{"compound": "HfZr3S8", "space_group": "P-42m", "method": "DFT (PBE)", "theoretical direct band gap [eV]": 0.948}
{"compound": "Ba3ZrTi2O9", "space_group": "#99", "system": "biaxially strained by +2.25% in the (001) plane", "method": "revPBE", "theoretical direct band gap [eV]": 1.942}
{"compound": "spinel MnIn2O4", "system": "(001) plane strained biaxially by +1.5%, remaining dimensions unchanged", "method": "hybrid DFT (HSE06)", "theoretical direct band gap [eV]": 2.086, "largest on-site spin moment [μ_B]": 4.195}
{"compound": "Ga4GeS8", "space_group": "#12", "method": "DFT (r2SCAN)", "theoretical direct band gap [eV]": 1.068}
{"compound": "ordered Mg0.5Zn0.5HfO3", "space_group": "#146", "method": "hybrid DFT (HSE06)", "theoretical direct band gap [eV]": 6.520}
{"compound": "InGaTe2", "space_group": "I222", "method": "HSEsol", "remark": "doubtful: the step to a band edge, which was taken from another method's bands, may not hold here", "theoretical direct band gap [eV]": 0.499}
{"compound": "Ge2As2Te5", "space_group": "#164", "system": "at a pressure of 2 GPa", "method": "HSE06@PBE", "theoretical direct band gap [eV]": 0.353}
{"compound": "CaCl2", "system": "freestanding sheet, biaxially strained in plane by +1.2%", "method": "hybrid DFT (HSE06)", "theoretical direct band gap [eV]": 7.415}
{"compound": "Ca3ZrHf2O9", "space_group": "P4/mmm", "method": "hybrid DFT (HSE06)", "theoretical direct band gap [eV]": 5.520}
{"compound": "Bi3SbSeTe5", "space_group": "#8", "method": "PBE0@PBE", "theoretical direct band gap [eV]": 0.880}
{"compound": "ordered GaSe0.25S0.75", "space_group": "#6", "method": "HSE06@PBE", "theoretical direct band gap [eV]": 2.787}
{"compound": "spinel ZnSc2O4", "method": "revPBE", "theoretical direct band gap [eV]": 3.129}
{"compound": "AlBNP", "space_group": "P-6m2", "system": "on the lattice of GaBNP", "method": "mBJ", "theoretical direct band gap [eV]": 1.333}
{"compound": "ordered BaHf0.5Ti0.5O3", "space_group": "#25", "system": "at a pressure of 3 GPa", "method": "HSE03", "theoretical direct band gap [eV]": 3.987}
{"compound": "t-ZrO2", "method": "PBE0", "theoretical direct band gap [eV]": 6.581, "expt.": "ZrO2 (tetragonal, P42/nmc): smallest direct gap 5.87 eV (film, nanostructure, 5 nm layers in Al2O3 nanolaminate, Al2O3 absorption subtracted, optical transmission and reflection)"}
{"compound": "ordered AlP0.5As0.5", "space_group": "#156", "system": "uniaxial strain ∥ [0001]: +3%", "method": "RPBE", "theoretical direct band gap [eV]": 1.809}
{"compound": "GaAl2PAs2", "space_group": "P3m1", "method": "DFT (PBE)", "theoretical direct band gap [eV]": 1.220}
{"compound": "TiPtSi", "space_group": "#216", "system": "(001) plane strained biaxially by -2.4%, remaining dimensions unchanged", "method": "PBE0", "theoretical direct band gap [eV]": 3.326}
{"compound": "BaSrF2Cl2", "space_group": "Imma", "system": "-0.75% uniaxial strain along [001]", "method": "HSE06@PBE", "theoretical direct band gap [eV]": 7.116}
{"compound": "RbCaBr2I", "space_group": "#51", "system": "uniaxial strain ∥ [001]: -2.4%", "method": "HSE06@PBE", "theoretical direct band gap [eV]": 4.510}
{"compound": "Ge", "method": "DFT-LDA", "theoretical direct band gap [eV]": 0.304}
{"compound": "LaAlO3", "space_group": "I4/mcm", "system": "at 9 GPa", "method": "DFT (PBE)", "theoretical direct band gap [eV]": 3.676, "expt.": "LaAlO3 (R-3c) at ambient pressure: band gap 5.6 eV (single crystal, optical measurement)"}
{"compound": "Ga3As2N", "space_group": "#9", "method": "PBE0@PBE", "theoretical direct band gap [eV]": 1.510}
{"compound": "BaPbSn2O6", "space_group": "#38", "system": "biaxially strained by -3% in the (100) plane", "method": "HSE06@PBE", "theoretical direct band gap [eV]": 3.927}